At the MACE-MPA-0 (machine-learned potential) level, Hf6Ga2B in P4/mmm shows an incompressibility of 124 GPa.

According to HSE06, HfWSi2C4 in P3m1 (P3m1 site ordering, fraction of unlike pairs = 30%) has a calculated band gap of 0.00 eV.

At the MS-PBEl level, BaPdSn2 in Pnma (remark: doubtful: it includes the strain energy of another functional's geometry) shows a relative energy vs. the Cmcm polymorph of 121.0 meV/atom.

According to rVV10+U, ZnHgSSe in P3m1 (-1.5% biaxial strain in the (10-10) plane) has a volume per atom of 24.8 A^3/atom.

At the AM05 level, BaMoV2O8 in P-3m1 shows a largest atomic spin magnetic moment of 0.951 Bohr magnetons.

According to LDA, Sc6Zn4CdSi in Cmmm (remark: doubtful: it includes the strain energy of another functional's geometry) has a ΔH_f of -0.43 eV atom⁻¹.

According to LDA, Mn6SSe4Te in P3m1 (constrained to the Zn6SSe4Te lattice) has a net magnetization of 2.31 μB per atom.

At the r²SCAN level, LaHfNO2 in Pmma (at 7.5 GPa) shows a largest N–ligand distance in the first coordination shell of 2.032 angstrom and a relative change in volume ΔV/V_0 of -3.648 %.

At the HSE06 level, TiB2 in R-3m (remark: doubtful: it includes the strain energy of another functional's geometry) shows a ΔH_f of -0.73 eV atom⁻¹. Measurements on TiB2 (P6/mmm) find a formation enthalpy of -328 kJ/mol, or -1.13 eV/atom (298 K, calorimetry).

According to r²SCAN, CaV3O8 in P2_1/m has a mean first-shell distance at the Ca site of 2.304 angstrom.

According to LDA, PuS in Pm-3m has a net magnetization of 2.80 μB per atom.

According to B3PW91, FrNa2LiCu2P2 in C2/m (at 3 GPa) (remark: doubtful) has a calculated smallest direct gap of 1.490 eV and a median optical transition energy of 4.436 eV.

According to PBEsol, Y2Ni3MnGe4 in P-4m2 has a net magnetization of 0.23 μB per atom.

According to HSE06, Co6Sn5Al in Cmmm (+3.6% (010) biaxial strain) has a net magnetization of 0.49 μB per atom.

At the PET-MAD-S 1.6 (machine-learned potential) level, Hf11Mo in Immm (remark: without LO-TO splitting) shows a highest optical phonon frequency at Γ of 189 cm^-1.

At the revM06 level, ordered Zr0.75Ti0.25O2 in I-42m (+0.8% (001) biaxial strain) shows a calculated band gap of 7.32 eV.

According to PBEsol, TiNbAl6 in C2/m has a volume per atom of 15.6 A^3/atom.

According to MS-B86bl, ordered Ta0.5Nb0.5N in P-3m1 (-0.75% (11-20) biaxial strain) has a volume per atom of 10.7 A^3/atom.

According to PBEsol, As2O2Te in I4/mmm has an electronic DOS in a window of about ±0.2 eV centered on the Fermi energy of 0.133 states/eV per atom.

According to PBEsol, RhSn2 in Cmce (+2% strain along the [100] axis, no transverse cell relaxation) has an energy relative to the unstrained structure of 4.530 meV/atom and an applied uniaxial stress (σ > 0 for tension) of 3.558 GPa.

According to PBEsol+D3(BJ), Hg3PbTe4 in P-43m has a ΔH_f of 0.01 eV atom⁻¹.

According to r2SCAN+rVV10, C10H12N2O8S2 in P-1 has a volume per atom of 10.0 A^3/atom. In the lab, it shows a volume of 10.53 Å³/atom (diffraction).

At the HSE06 level, ordered Sc0.2Al0.8N in Immm (-1.2% (001) biaxial strain) shows a calculated band gap of 2.94 eV. In the lab, Sc0.2Al0.8N (wurtzite, P63mc) shows a band gap of 5.4 eV (film, optical absorption).

According to PBEsol, titanite-type CaGe2O5 in C2/c has an effective mass of electrons of 0.34 m_0.

According to PBEsol, SrZnSi in Pnma has a ΔH_f of -0.40 eV atom⁻¹.

At the HSE06 level, InGa2Al3P6 in P3m1 shows a volume per atom of 21.2 A^3/atom.

At the rev-vdW-DF2 level, H8TiN2F6 in P-3m1 (P = 2 GPa) shows a volume per atom of 7.9 A^3/atom. When H8TiN2F6 (P-3m1) at ambient pressure is measured, the volume is 8.39 Å³/atom (diffraction).

According to r²SCAN, GeSiO4 in P-421m (+1.6% biaxial strain in the (001) plane) has a lattice strain perpendicular to the (001) planes of -0.840 %.

At the PBEsol level, UTi2O6 in C2/m shows a largest atomic spin magnetic moment of 1.642 Bohr magnetons.

At the LDA level, NbWIrCu in Pmm2 shows a volume per atom of 14.3 A^3/atom.

According to PBEsol, VNiAs in Pnma (+3% uniaxial strain along [100]) has an electronic DOS in a window of about ±0.4 eV centered on the Fermi energy of 0.819 states/eV per atom, an energy relative to the unstrained structure of 4.815 meV/atom and an applied uniaxial stress (σ > 0 for tension) of 4.313 GPa.

According to SOGGA, Hf2S in P6_3/mmc (sheared by +2.25% between the [0001] and [11-20] axes) has an energy relative to the unstrained structure of 3.198 meV/atom and a τ of 2.426 GPa.